Calculated properties

Compound & Symmetry & System & Method & Remark & Result & experimental value \\
\hline
ordered NaBr$_{0.75}$Cl$_{0.25}$ & Pm$\bar{3}$m, No. 221 & - & HSE06+BSE & - & n at 589 nm including e–h interaction 1.870 & - \\
nickel monogermanide & P2$_1$3, No. 198 & - & DFT (PBEsol) & - & E$_{form}$ -0.23 eV per atom & - \\
2H-metallic silver & - & - & r2SCAN meta-GGA & - & mean atomic volume 17.3 A^3/atom & volume 17.81 Å³/atom (diffraction) \\
rock-salt CdS & Fm-3m & +1% biaxial strain in the (110) plane & DFT (PBEsol) & without LO-TO splitting & highest optical phonon frequency at Γ 145 cm⁻¹ & CdS (F-43m): highest zone-centre phonon 246 cm⁻¹ (film, 4.1 nm, 100 K, in situ resonant Raman) \\
Be$_3$Cd$_3$S$_5$Se & P3m1, No. 156 & - & DFT (PBEsol) & - & wavenumber of the lowest-lying optical phonon at the Brillouin zone centre (negative if imaginary) 26.33 cm⁻¹; mean electronic dielectric constant ε$_∞$ 6.098; mean κ$_{lat}$ (T = 300 K) 4.551 W m⁻¹ K⁻¹; lattice contribution to the thermal conductivity normal to the c axis at room temperature 5.798 W m⁻¹ K⁻¹; direction-averaged lattice contribution to the thermal conductivity at room temperature with every element isotopically pure 4.711 W m⁻¹ K⁻¹; static refractive index n(0) averaged over directions 2.469 & - \\
Ta$_2$RuAl$_3$ & R$\bar{3}$m, No. 166 & - & PET-OMAD-S (machine-learned potential) & - & elastic constant C$_{44}$ 107.5 GPa; VRH Poisson's ratio 0.274; speed of sound (longitudinal, polycrystalline) 5.507 km s⁻¹; S-wave velocity of the polycrystalline material 3.075 km s⁻¹; elastic Debye temperature θ$_D$ 412.3 K & - \\
Rb$_3$AuBr$_2$ & I4/mmm, No. 139 & - & r2SCAN meta-GGA & without LO-TO splitting & highest optical phonon frequency at Γ 89 cm⁻¹ & - \\
Cd5S2Se3 & R3m & +0.5% biaxial strain in the (0001) plane & Stillinger-Weber (force field) & without LO-TO splitting & highest optical phonon frequency at Γ 364 cm⁻¹ & - \\
LaSc$_3$InN$_5$ & Imm2, No. 44 & - & DFT (PBEsol) & - & mean atomic volume 12.9 A^3/atom & - \\
SrMgGaAl$_2$ & Imm2, No. 44 & - & SevenNet-l3i5 (machine-learned potential) & - & E$_{form}$ -0.29 eV per atom & - \\
Sr$_2$Cu$_2$MgO$_2$Se$_2$ & I4/mmm, No. 139 & - & MACE-MPA-0 (machine-learned potential) & without LO-TO splitting & highest optical phonon frequency at Γ 549 cm⁻¹ & - \\
Ba$_3$Y & Fm$\bar{3}$m, No. 225 & - & DFT (PBEsol) & - & electron-phonon coupling constant λ 0.396; electron mean free path at room temperature 4.533 nm & - \\
ordered Sn$_{0.25}$Ge$_{0.75}$ & R$\bar{3}$m, No. 166 & +1% uniaxial strain along [11-20] & r2SCAN meta-GGA & - & N(E) within ~0.2 eV of E$_F$ 0.033 states/eV per atom; E(ε) − E(0) 0.825 meV per atom; uniaxial stress (+ tensile, − compressive) 1.016 GPa & - \\
Mg3CdO4 & P-6m2 & on the lattice of Mg3ZnO4 & r2SCAN meta-GGA & - & computed band gap 2.23 eV & - \\
tetragonal B1 Cu1 Mg1 Rh2 & P4/mmm, no. 123 & in the MgRh$_2$PtB lattice & DFT (PBEsol) & doubtful & room-temperature resistivity 43.7 μΩ cm & - \\
LuCo$_4$Ga & F$\bar{4}$3m, No. 216 & - & HSE06 hybrid DFT & - & N(E) within ~0.2 eV of E$_F$ 0.329 states/eV per atom; spin polarization near E$_F$ 18.68 %; largest atomic spin magnetic moment 2.040 Bohr magnetons & - \\
ZnIn$_3$AsTe$_4$ & P1, No. 1 & - & HSE06 hybrid DFT & - & effective mass of electrons 0.11 m₀ & - \\
Sc$_3$Ir$_3$Co$_3$AlIn$_2$ & Imm2, No. 44 & - & DFT (PBEsol) & - & E$_{form}$ -0.55 eV per atom & - \\
ordered Cd$_{0.25}$Zn$_{0.75}$O & R3m, No. 160 & -0.8% biaxial strain in the (11-20) plane & r2SCAN meta-GGA & - & E(ε) − E(0) 0.980 meV per atom; avg. in-plane stress (+ = tension) -1.515 GPa & - \\
PtRh$_3$ & P4/mmm, No. 123 & - & SCAN+rVV10 & - & mean atomic volume 13.8 A^3/atom & - \\
PdAuAgCu & P4mm, No. 99 & - & DFT (PBEsol) & - & elastic constant C$_{13}$ 154.6 GPa; elastic constant C$_{33}$ 176.6 GPa; elastic constant C$_{44}$ 74.31 GPa; intraband plasma frequency ω$_p$ (isotropic average) 6.731 eV; ħω_p,ab 6.700 eV; free-carrier plasma energy in the c direction 6.792 eV & - \\
ordered PbS$_{0.4}$Se$_{0.6}$ & I4/mmm, No. 139 & - & HSE06 hybrid DFT & - & computed smallest valence-to-conduction band gap at the same k-point 0.778 eV & - \\
InGa$_5$NP$_4$As & R3, No. 146 & - & MACE-MPA-0+D3(BJ) (machine-learned potential) & - & E$_{form}$ -0.30 eV per atom & - \\
ordered MgHf$_{0.5}$Zr$_{0.5}$N$_2$ & P2/m, No. 10 & - & DFT (PBEsol) & doubtful & static relative permittivity 46.7 & - \\